Calculated properties

anatase hafnia (at 6 GPa) was studied in PET-OMAD-S (machine-learned potential) (remark: without LO-TO splitting), where its highest optical phonon frequency at Γ equals 671 cm⁻¹. Experiment gives HfO2 (P21/c) at ambient pressure a highest zone-centre phonon of 773 cm⁻¹ (Raman scattering).

Within MACE-MPA-0 (machine-learned potential), antiperovskite Er3InC (remark: not the ground state) is found to have a volume per atom of 22.8 Å³/atom.

molybdenum disilicide (MoSi2) [No. 63] was studied in r2SCAN-L, where its mean density of states in a window of roughly ±0.2 eV centred on EF equals 0.385 states/eV per atom.

Ba2AuO2Cl [No. 166] (+1% biaxial strain in the (11-20) plane) was studied in PBEsol, where its strain energy per atom equals 0.977 meV atom⁻¹ and its avg. in-plane stress (+ = tension) equals 0.619 GPa.

TiNbMoSi [No. 99] was studied in HSE06, where its calculated Eg equals 0.00 eV.

Cs2AuP [Cmcm] was studied in r2SCAN, where its density equals 5.830 g/cm³, its mean distance to the closest neighbouring atom equals 3.026 angstrom, its lattice constant a equals 10.96 angstrom, its unit cell dimension b equals 7.664 angstrom, its c lattice constant equals 6.698 angstrom and its mean bond length at the P site for 2-fold coordination equals 2.402 angstrom.

cesium hexachlorozirconate (Cs2ZrCl6) [No. 164] was studied in r2SCAN+rVV10, where its ΔEf equals -2.40 eV atom⁻¹. As measured, Cs2ZrCl6 (Fm-3m) has a formation enthalpy of -1992 kJ/mol (298 K).

Within r2SCAN+rVV10, SrIn4 [No. 139] is found to have a mean density of states in a window of roughly ±0.2 eV centred on EF of 0.217 states/eV per atom.

Ag2Bi2SeTe3 [No. 12] was studied in PBEsol, where its volume per atom equals 27.0 Å³/atom.

YScInN3 [No. 44] was studied in PBEsol, where its volume per atom equals 12.7 Å³/atom.

Within BEEF-vdW, LiZrRhSn [No. 216] is found to have a conduction-band effective mass of 2.55 m_e.

YScAsTe [No. 160] was studied in PBEsol, where its lowest zone-center optical phonon frequency (negative if imaginary) equals 117.5 cm⁻¹, its 300 K lattice-scattering resistivity in the basal plane equals 25.06 μΩ·cm, its phonon resistivity ρph parallel to c at T = 300 K equals 127.7 μΩ·cm, its electron-phonon coupling constant λ equals 0.239 and its electronic mean free path at T = 300 K equals 6.483 nm.

CaZn2In [No. 123] (on the lattice of CaAu2In) was studied in vdW-DF-cx, where its lowest zone-center optical phonon frequency (negative if imaginary) equals 58.66 cm⁻¹.

STO (SrTiO3) [No. 161] was studied in SCAN0, where its calculated Eg equals 4.63 eV. In the lab, SrTiO3 (cubic perovskite, Pm-3m) shows a band gap of 3.2 eV.

Ni5Pd [R32] was studied in PBEsol, where its elastic tensor component C13 equals 146.9 GPa, its elastic tensor component C33 equals 363.9 GPa, its elastic tensor component C44 equals 57.83 GPa, its highest spin moment of any atom equals 0.706 μB, its VRH Poisson's ratio equals 0.344 and its vL (polycrystal) equals 5.707 km/s.

Within PET-MAD-S 1.6 (machine-learned potential), W2MoAl [Ama2] (remark: without LO-TO splitting) is found to have a highest optical phonon frequency at Γ of 348 cm⁻¹.

Cs2CoS2F [P-3m1] (+1.5% uniaxial strain along [0001]) was studied in r2SCAN+rVV10, where its strain energy per atom equals 1.434 meV atom⁻¹ and its axial stress under uniaxial loading (tensile positive) equals 1.430 GPa.

orthorhombic germanium monotelluride (+3% biaxial strain in the (001) plane) was studied in r2SCAN+rVV10, where its lowest zone-center optical phonon frequency (negative if imaginary) equals -26.41 cm⁻¹.

Within r2SCAN, Na2TiCrSe4 [P2/m] is found to have a ΔEf of -1.24 eV atom⁻¹.

w-BN [P63mc] (+1.2% uniaxial strain along [11-20]) was studied in GFN1-xTB (tight binding), where its calculated min. direct gap equals 9.442 eV. Experimentally, BN (hexagonal (h-BN), P63/mmc) has a smallest direct gap of 6.45 eV (film, doped, 300 K, photocurrent excitation spectroscopy).

BaScSiF [No. 129] (+0.75% biaxial strain in the (100) plane) was studied in PBEsol, where its volume per atom equals 24.5 Å³/atom.

Within PBEsol, In2ScAlAs4 [No. 160] is found to have a volume per atom of 26.7 Å³/atom.

Within HSE06, Ga3Al2N2As3 [No. 160] (on the lattice of Ga3Al2N2P3) is found to have a mean density of states in a window of roughly ±0.2 eV centred on EF of 0.054 states/eV per atom.

Within GFN1-xTB (tight binding), AlGa2PAs2 [I-4m2] (+3% uniaxial strain along [100]) is found to have a strain energy per atom of 5.014 meV atom⁻¹ and an axial stress under uniaxial loading (tensile positive) of 2.315 GPa.

Within HSEsol, CaYCuGa [No. 216] is found to have a calculated Eg of 0.00 eV.

Within vdW-DF3-opt1, magnesium telluride (MgTe) [No. 216] is found to have a calculated min. direct gap of 2.328 eV. Measurements on it find a band gap of 3.4 eV (zincblende, direct, low temperature).

ZrTiPt2Si2 [No. 115] was studied in PBEsol, where its lowest zone-center optical phonon frequency (negative if imaginary) equals 104.7 cm⁻¹.

Within r2SCAN-L, AgRhS2 [R-3m] is found to have a conduction-band effective mass of 0.30 m_e.

RbK3I4Br2Cl2 [No. 1] was studied in r2SCAN, where its calculated Eg equals 2.14 eV.

Mg2Cd3S5 [No. 160] (at 0.5 GPa) was studied in mTASK, where its calculated Eg equals 3.63 eV.

Within r2SCAN, TaVB4 [No. 191] (remark: without LO-TO splitting) is found to have a highest optical phonon frequency at Γ of 858 cm⁻¹.

MgY2Au [No. 123] was studied in optB88-vdW, where its ΔEf equals -0.53 eV atom⁻¹.